DFT results

AgHg2AlS4 (space group I-42m, tetragonal), Pb atom occupying an Ag lattice site (Pb_Ag), 1 of 5 replaced / DFT (PBEsol) / substitutional energy 0.57 eV
AlIn7Se8 (space group Cm) / r2SCAN+D3(BJ) / formation energy from the elements -0.68 eV/atom
AgBS2(001) surface (space group C2/c, monoclinic), 9.2 Å thick / HSE06 hybrid DFT / electron affinity χ 3.53 eV
Sr2TeBr2 (space group R-3m, rhombohedral), neutral interstitial H atom (H_i), 35-site supercell / r2SCAN+D4 / computed largest energy gap near the Fermi level 1.405 eV / computed electronic gap between occupied and empty levels 1.364 eV
Au2Zn3(0001) surface (space group P-3m1, trigonal), 10.6 Å thick / GAM (remark: doubtful) / DOS near EF (about ±0.2 eV) 0.317 states/eV per atom
YSc2S3(11-20) surface (space group P-3m1, trigonal), 3.7 Å thick / r2SCAN meta-GGA / surface energy γ 1.13 J m⁻²
NaCoF3 (space group Pnma), (001) surface, 10.7 Å film / DFT (PBEsol) (remark: not the ground state) / magnetic moment per atom 0.60 μB per atom
TaVO5 (space group Pnma, orthorhombic), Pd atom occupying a vanadium lattice site (Pd_V), 1 of 4 replaced / MS-B86bl (remark: doubtful: the moment doesn't fit the electron count, so bands are partly filled on this k-mesh) / net spin magnetic moment per cell 1.502 Bohr magnetons / maximum local spin moment 0.524 Bohr magnetons
CoNi4Cu5 (space group C2/m), (110) surface, 10.1 Å film / PET-OMat-S (machine-learned potential) / surface energy γ 2.13 J m⁻²
IrGe(110) surface (space group Pnma, orthorhombic), 9.0 Å thick / HSE03 / DOS near EF (about ±0.2 eV) 0.385 states/eV per atom
Pt5ZnAs (space group P4/mmm, tetragonal), neutral interstitial B atom (B_i), 28-atom supercell, referenced to the pure elements / SevenNet-l3i5 (machine-learned potential) / formation enthalpy -0.01 eV
ordered BaAg2Ga1.5Al0.5 (space group C222, orthorhombic), Cu atom occupying an Ag lattice site (Cu_Ag) (site 1 of 3), 1 of 12 replaced / rev-vdW-DF2 / DOS near EF (about ±0.4 eV) 0.568 states/eV per atom
MgBrAt (space group C2/m, monoclinic), sheet, 2-layer-thick film / HSE06+D3 / average electron effective mass 0.23 m_e
Nb3Te (space group Pm-3n), Br substituting for Te, 1 in 16 / HSE06 hybrid DFT / DOS near EF (about ±0.4 eV) 0.445 states/eV per atom
Cs2AgCuBr6 (space group I4/mmm) / HSE06 hybrid DFT (remark: doubtful) / computed energy gap 0.39 eV
SrAg9Zn3 (space group C2/m, monoclinic), neutral interstitial O atom (O_i), 26-site supercell / HSE06 hybrid DFT / DOS near EF (about ±0.4 eV) 0.268 states/eV per atom
Mg3In2Ga3 (space group C2/m) / r2SCAN meta-GGA / DOS near EF (about ±0.4 eV) 0.358 states/eV per atom
VRuAg2 (space group P4/nmm, tetragonal) / rev-vdW-DF2 / DOS near EF (about ±0.2 eV) 0.510 states/eV per atom
Mg3PdAl3Ge2 (space group P-62m, hexagonal) / optB88-vdW / DOS near EF (about ±0.4 eV) 0.250 states/eV per atom
Ta2W (space group C2/m, monoclinic), Mo atom occupying a W lattice site (Mo_W), 1 of 12 replaced / HSE06 hybrid DFT / DOS near EF (about ±0.4 eV) 0.791 states/eV per atom
Nb2Mn3Ge (space group P63/mmc, hexagonal) / HSE06 hybrid DFT (remark: doubtful) / cell volume per atom 16.2 A^3/atom
TiTe2 (titanium(IV) telluride) (space group P63mc, hexagonal) / HSEsol (remark: doubtful) / DOS near EF (about ±0.4 eV) 0.273 states/eV per atom
WCu4Al3 (space group P4/mmm, tetragonal) / r2SCAN meta-GGA / cell volume per atom 12.9 A^3/atom
pyrite-type palladium diarsenide / PET-MAD-S 1.6 (machine-learned potential) / cell volume per atom 18.5 A^3/atom; vs observed: volume 17.81 Å³/atom (diffraction)
V5Pd7(100) surface (space group C2/m, monoclinic), 8.1 Å thick / PET-OMat-S (machine-learned potential) / surface energy γ 1.96 J m⁻²
SnGe4Si (space group P1, triclinic), In atom occupying a Sn lattice site (In_Sn) (next to 2 Ge and 2 Si), 1 of 4 replaced / r2SCAN meta-GGA / DOS near EF (about ±0.4 eV) 0.149 states/eV per atom
alpha-CsReO4 (space group I41/amd) / HSE06@PBE / computed minimum direct energy gap 5.943 eV
PtCu (space group Pmc21, orthorhombic), Al atom occupying a Pt lattice site (Al_Pt) (next to 9 Cu and 3 Pt), 1 of 12 replaced / HSE06 hybrid DFT / substitutional energy -1.46 eV
Na5Co2S4Br (space group I4mm, tetragonal), neutral Na vacancy (V_Na) (14-fold site), 36-site supercell / PBEsol+DMFT / largest screened d-shell local moment in the paramagnetic phase 2.760 Bohr magnetons / maximum equal-time d-shell moment 2.825 Bohr magnetons
Zr4Mo4CN7 (space group Pm, monoclinic), neutral Mo vacancy (V_Mo) (site 3 of 4), 32-site supercell / HLE17 / DOS near EF (about ±0.4 eV) 0.397 states/eV per atom
Mg3Gd (space group Fm-3m), neutral Mg vacancy (next to 4 Gd and 4 Mg), 32-atom cell / MS0 (remark: not the ground state) / DOS near EF (about ±0.4 eV) 0.515 states/eV per atom / spin polarisation near the Fermi level 3.83 % / maximum local spin moment 7.101 Bohr magnetons
Sc2MnAgC (space group P4/mmm, tetragonal), neutral Sc vacancy (V_Sc), 30-site supercell / r2SCAN meta-GGA (remark: not the ground state) / DOS near EF (about ±0.4 eV) 0.501 states/eV per atom / spin polarisation near the Fermi level -7.06 % / net spin magnetic moment per cell 17.77 Bohr magnetons / maximum local spin moment 3.259 Bohr magnetons